crystal  symmetry  case  theory  calculated band gap [eV]  measured
Li2SrGeS4  I-42m  (100) surface, 16.3 Å film  HSE  3.34  bulk Li2SrGeS4 (tetragonal, I-42m): band gap 3.75 eV
Zr2HfSe2Te4  Cm, No. 8  free-standing 2D crystal, 1-layer  HSE06+D3(BJ)  0.27  -
WC-type HfS(11-20) slab  -  10.1 Å thick film  HSE  0.00  -
Sc3As2S(010) slab  Immm, No. 71  8.0 Å thick film  r²SCAN  0.00  -
TiBa2S3Se  Immm, No. 71  -  HISS  0.65  -
Pd2TeSe6(11-20) slab  P-31m, No. 162  6.7 Å thick film  r²SCAN  0.33  -
Fe3Ta2La(110) slab  P4/mmm, No. 123  4.3 Å thick film  HSE  0.00  -
PdIrNb2  -  thin (110)-oriented layer, approximately 8 Å thick, with Ti on the outermost Nb sites  HSE  0.00  -
CdTe  Pbca  -  GGA-PBEsol  0.80  CdTe (zinc blende, F-43m): band gap 1.5 eV
Ba2CaCu2ZnO6  P4/mmm  -  HSE12s  0.00  -
Pt3Ni  Pmmm  (110) surface, 4.4 Å film  HSE12  0.00  -
BiSnIn  -  thin (100)-oriented layer, ~9 Å thick  GAM  0.00  -
Mo2Nb  P-3m1, No. 164  -  mBEEF  0.00  -
CdI2-type PtO2  -  -  HSE12  3.39  PtO2 (P-3m1): band gap 1.3 eV (film, optical)
AlLaSi2(11-20) slab  P-3m1, No. 164  8.3 Å thick film  HISS+SOC  0.00  -
LaHBr2  P63/mmc, No. 194  free-standing 2D crystal, 3 layers thick  EV93  3.84  -